ordered GeSe0.5Te0.5, 2D form, +1.5% uniaxial strain along a shortest lattice vector by PBEsol => directional harmonic mean hole mass ⟨1/mh*⟩⁻¹ 0.139 m_e, E(ε) − E(0) 1.165 meV per atom, uniaxial stress as force per unit width (positive for tension) 0.599 N/m
Zr3RhFe2Al3 (P-62m) by HSE06 => formation enthalpy -0.33 eV/atom
Hf4O4TeS3 (I4mm) by rev-vdW-DF2 (remark: doubtful) => electron effective mass 0.39 m_e
Te3Se4 (C2/m), at 1.5 GPa by r2SCAN+D3(BJ) => longest Se bond length in the first coordination shell 2.870 Å, change in cell volume -5.044 %
BaLaPSe (R3m) by LAK => V/N 33.1 Å³/atom
ZnSiO3 (R32) by HSE06@PBE => calculated VBM–CBM gap 5.27 eV
In4Al2SbAs5 (P3m1) by r2SCAN => density ρ 5.061 g/cm^3, mean nearest-neighbor separation 2.585 Å, lattice parameter a 4.253 Å, c 21.15 Å, average distance from the Sb site to its 4 nearest neighbors 2.720 Å
Hf4CN3 (Cmmm), on the lattice of Ti4CN3 by r2SCAN => average DOS within approximately ±0.2 eV of the Fermi level 0.213 states/eV per atom
C18H18Br2N2O2 (P-1), at 1 GPa by rVV10 => V/N 9.4 Å³/atom [measured: C18H18Br2N2O2 (P-1) at ambient pressure: volume = 10.70 Å³/atom (296 K, diffraction)]
Bi2OS2 (P4/nmm), -2.25% biaxial strain in the (001) plane by DD-PBE0 => calculated VBM–CBM gap 1.22 eV [measured: unstrained Bi2OS2 (tetragonal layered, CeOBiS2 type, P4/nmm): band gap = 0.99 eV (powder, diffuse reflectance)]
Ni4AgCu (Amm2) by HISS => magnetization M 0.63 μ_B/atom
lanthanum monosilicate (C2/c), +3% biaxial strain in the (001) plane, other dimensions held by HSE06 => electron effective mass 0.64 m_e
La2Sn2O5Se2 (I4/mmm) by MACE-MPA-0+D3(BJ) (machine-learned potential) (remark: without LO-TO splitting) => ω_max(Γ) 886 1/cm
uranium trisilicide (Pm-3m) by PBEsol => average DOS within approximately ±0.2 eV of the Fermi level 0.770 states/eV per atom, mean magnitude of the group velocity on the Fermi surface 4.402 10⁵ m/s
CuInSn2O6 (R3), -3% uniaxial strain along [0001] by PBEsol => average DOS within approximately ±0.2 eV of the Fermi level 0.730 states/eV per atom, E(ε) − E(0) 4.025 meV per atom, uniaxial tensile stress (negative in compression) -3.150 GPa
tricopper germanide (Pm-3m) by PBEsol => V/N 12.3 Å³/atom
ordered Cs0.25Rb0.25K0.5CaBi (I4mm) by r2SCAN => formation enthalpy -0.89 eV/atom
ZrFe2In (P4/mmm) by r2SCAN+SOC => average DOS within approximately ±0.2 eV of the Fermi level 0.908 states/eV per atom, highest spin moment of any atom 2.091 μ_B, highest atom-resolved orbital moment mL in absolute value 0.100 μ_B
NaLi2Rh3Te6 (R-3) by r2SCAN (remark: doubtful: the gap is so narrow that the bands may be inverted) => electron effective mass 0.23 m_e
ScSiSe3 (P-31m) by rVV10 (remark: doubtful) => electron effective mass 0.94 m_e
zinc gallium sulfide (P-3m1), at 8 GPa by rev-vdW-DF2 => directional harmonic mean hole mass ⟨1/mh*⟩⁻¹ 0.565 m_e
W2Co2Ni3 (Cmmm) by PBEsol => formation enthalpy 0.10 eV/atom
Na3Ag3As2 (R-3m) by r2SCAN => directional harmonic mean hole mass ⟨1/mh*⟩⁻¹ 0.291 m_e, median optical transition energy E_med 2.592 eV
CsYCdCl6 (P312) by MACE-MPA-0 (machine-learned potential) => V/N 37.4 Å³/atom
TiC (P-6m2), on the lattice of MoC by PBEsol+SOC => calculated VBM–CBM gap 0.00 eV
PdCu4 (Immm) by EAM (force field) => bulk elastic modulus 128 GPa
ordered InGaS0.5Se2.5 (Cm) by PET-MAD-S 1.6+D3(BJ) (machine-learned potential) => formation enthalpy -0.64 eV/atom
Ta2Co3Cu (R-3m) by PBEsol => average DOS within approximately ±0.2 eV of the Fermi level 1.055 states/eV per atom, Hill-averaged shear modulus GH 122.4 GPa, isotropic Young's modulus in the Voigt–Reuss–Hill (VRH) scheme 317.0 GPa, elastic stiffness c11 441.2 GPa, elastic stiffness c12 163.5 GPa, elastic stiffness c13 165.1 GPa
WTi3O8 (Immm), +2.4% biaxial strain in the (001) plane, other dimensions held by r2SCAN (remark: doubtful: the average over energy may be far from the value at the Fermi level itself, and can even change the other way) => average DOS within approximately ±0.4 eV of the Fermi level 0.398 states/eV per atom
double perovskite Cs2CuSbCl6 by GAM => formation enthalpy -1.30 eV/atom
KHgF3 (Pm-3m) by HSE12s => V/N 18.4 Å³/atom [measured: KHgF3 (Cmmm): volume = 17.15 Å³/atom (diffraction)]
Ni5Pd (P4/mmm), no spin by LDA (remark: doubtful: it includes the strain energy of another functional's geometry) => relative energy E_rel (FM-initialized state taken as zero) 28.49 meV per Ni atom